VNbTiN₃ (C2, No. 5) | MACE-MPA-0 (machine-learned potential) | volume per atom: 10 Å³ per atom
GaYN₂ (R3̄m, No. 166) | GGA-PBE | directionally averaged hole effective mass (harmonic mean): 0.674 m_e
high tridymite (silicon(IV) oxide), (101̄0) plane strained biaxially by +0.8% | HSE06@PBE | computed minimum direct energy gap: 7.152 eV [experimental value: unstrained SiO2 (P42/mnm): optical gap 8.75 eV (single crystal, 290 K, optical absorption threshold)]
Bi₄Mg₄YbBa (C2/m, No. 12) | GGA-PBEsol | D_calc: 6.604 g/cm3 | mean NN distance: 3.001 Å | unit-cell edge length a: 17.78 Å | lattice constant b: 4.802 Å | cell length c: 8.278 Å | interaxial angle β in the conventional cell: 117.7 °